Simulation summary

crystal; symmetry; system; method; remark; result; lab value
Sc2OsPd; P4/mmm; -; OFR2; -; density of states N(E) averaged over approximately E_F ± 0.2 eV 0.306 states/eV per atom; -
InAlSe2; P4/mmm; on the lattice of InSbSe2; optPBE-vdW; -; "density of states N(E) averaged over approximately E_F ± 0.2 eV 0.566 states/eV per atom; average electron speed at the Fermi level 6.747 10⁵ m/s"; -
δ′-niobium(III) nitride; -; strained +2.25% in shear between [0001] and [1-100]; r2SCAN meta-GGA; -; "density of states N(E) averaged over approximately E_F ± 0.2 eV 0.181 states/eV per atom; average electron speed at the Fermi level 4.547 10⁵ m/s; strain energy E_s 3.506 meV/atom; σ_shear 4.692 GPa"; -
Cu4FeAl5; P4/mmm; -; OFR2; -; density of states N(E) averaged over approximately E_F ± 0.2 eV 0.223 states/eV per atom; -
Ca2NbO4; I4/mmm; on the lattice of Sr2NbO4; DFT (PBEsol); -; density of states N(E) averaged over approximately E_F ± 0.2 eV 0.453 states/eV per atom; -
platinum (Pt); R-3m; -; rev-vdW-DF2; -; "density of states N(E) averaged over approximately E_F ± 0.2 eV 1.891 states/eV per atom; average electron speed at the Fermi level 3.422 10⁵ m/s"; -
Y2Sc2Ge2N; I4/mmm; -; DFT-LDA; -; density of states N(E) averaged over approximately E_F ± 0.2 eV 0.821 states/eV per atom; -
NaCl-type yttrium monosulphide; -; -; DFT (PBEsol); -; "density of states N(E) averaged over approximately E_F ± 0.2 eV 0.436 states/eV per atom; average electron speed at the Fermi level 9.030 10⁵ m/s; G_VRH 49.67 GPa; Hill-averaged Young's modulus 128.6 GPa; elastic stiffness coefficient c11 263.3 GPa; elastic stiffness coefficient c12 24.52 GPa"; shear modulus 48.88 GPa (NaCl type, polycrystal), Young's modulus 125.5 GPa (single crystal, isotropic average of ultrasonic single-crystal elastic constants), C11 250 GPa, C12 20 GPa
Ti3CoNi2Si3; P3m1; -; OFR2; -; density of states N(E) averaged over approximately E_F ± 0.2 eV 0.512 states/eV per atom; -
ZrNbSiGe; Pmmm; -; optB88-vdW; -; "density of states N(E) averaged over approximately E_F ± 0.2 eV 0.584 states/eV per atom; average electron speed at the Fermi level 5.192 10⁵ m/s"; -
Ca8Rh; Fm-3m; -; DFT (PBEsol); doubtful; density of states N(E) averaged over approximately E_F ± 0.2 eV 0.779 states/eV per atom; -
NiTe5; Cmmm; -; DFT (PBEsol); doubtful; density of states N(E) averaged over approximately E_F ± 0.2 eV 0.558 states/eV per atom; -
Na4Si3Ge; Pmm2; -; r2SCAN meta-GGA; -; density of states N(E) averaged over approximately E_F ± 0.2 eV 0.256 states/eV per atom; -
Pd6Cu2B; Fm-3m; (001)-plane biaxial strain: +3%; r2SCAN meta-GGA; -; "density of states N(E) averaged over approximately E_F ± 0.2 eV 0.453 states/eV per atom; average in-plane normal stress (+ tensile, − compressive) 2.776 GPa"; -
Cr5Ru3; Cmmm; constrained to the Cr5Fe3 lattice; mTASK; -; density of states N(E) averaged over approximately E_F ± 0.2 eV 0.896 states/eV per atom; -
MgNi2Al; P4/mmm; -; vdW-DF-cx; -; "density of states N(E) averaged over approximately E_F ± 0.2 eV 0.513 states/eV per atom; average electron speed at the Fermi level 4.942 10⁵ m/s"; -